## gallium(III) chloride (P-1, #2), under 1.5 GPa
GW (G0W0@r²SCAN) results
theoretical minimum vertical band gap: 6.746 eV

## Cd4SSe3 (Cm, #8)
HSE06 results
theoretical minimum vertical band gap: 1.625 eV

## CdSiP2 (I-42d)
HSE06 results
theoretical minimum vertical band gap: 2.007 eV
measured: smallest direct gap 2.71 eV (300 K, reflectance spectra)

## Na2LaScSeS3 (Pm, #6), (010) in-plane biaxial strain of +2%, no out-of-plane cell relaxation
r²SCAN50 results
theoretical minimum vertical band gap: 5.386 eV
energy relative to the unstrained structure: 6.307 meV/atom
mean in-plane stress σ_∥ (positive = tensile): 2.066 GPa

## alpha-trisilicon tetranitride, applied [0001]–[11-20] shear of +6.75%
HSE06 results
theoretical minimum vertical band gap: 5.974 eV
measured: unstrained Si3N4 (P31c): optical gap 5.6 eV (powder, diffuse reflectance edge)

## RbSbO2 (C2/c)
revPBE0 results
theoretical minimum vertical band gap: 3.994 eV

## Ca2In4SO7 (R3m, #160)
evGW0@r²SCAN results
theoretical minimum vertical band gap: 3.197 eV

## NaMgP (P4/nmm, #129)
PBEsol results
theoretical minimum vertical band gap: 1.622 eV

## Pb2CdSnTe4 (R3m)
r2SCAN results
theoretical minimum vertical band gap: 0.854 eV

## Al2ZrO5 (Cmcm, #63), +0.5% (001) biaxial strain
GW (G0W0@r²SCAN) results
theoretical minimum vertical band gap: 7.267 eV

## HfZr3O8 (C222)
r²SCAN+D3(BJ)-ATM results
theoretical minimum vertical band gap: 4.633 eV

## CsI2 (C2/m, #12)
GW (G0W0@r²SCAN) results
theoretical minimum vertical band gap: 3.300 eV

## CaY2SnO6 (R3), +3% biaxial strain in the (10-10) plane
r2SCAN results
theoretical minimum vertical band gap: 4.173 eV

## chalcopyrite CuBS2, uniaxially strained by +1% along [110]
r2SCAN results
theoretical minimum vertical band gap: 1.906 eV
measured: CuBS2 (I-42d): optical gap 3.61 eV (at an unstated temperature, by diffuse reflectance, on a powder)

## AgMn2GaTe4 (I-42m), on the lattice of AgMn2InTe4
HISS results
theoretical minimum vertical band gap: 2.408 eV
largest single-site spin moment (m_max): 4.704 μ_B

## NaCdIrH6 (F-43m, #216)
HLE17 results
theoretical minimum vertical band gap: 4.410 eV